Task: estimate the DFT-PBEsol result for hexagonal Ga$_{2}$S$_{3}$ in P6$_{1}$, No. 169 (+1% biaxial strain in the (11-20) plane).
Answer: lattice parameter a 6.446 Å, unit-cell edge length c 18.20 Å, density ρ 3.613 g/cm3 and out-of-plane strain ε$_{⊥}$ for the (11$\bar{2}$0) orientation -0.547 %
In the lab, unstrained Ga2S3 (P61) shows a = 6.385, c = 18.04 Å (diffraction structure determination). In the lab, unstrained Ga2S3 (monoclinic, Cc) shows a density of 3.7 g/cm³ (298 K).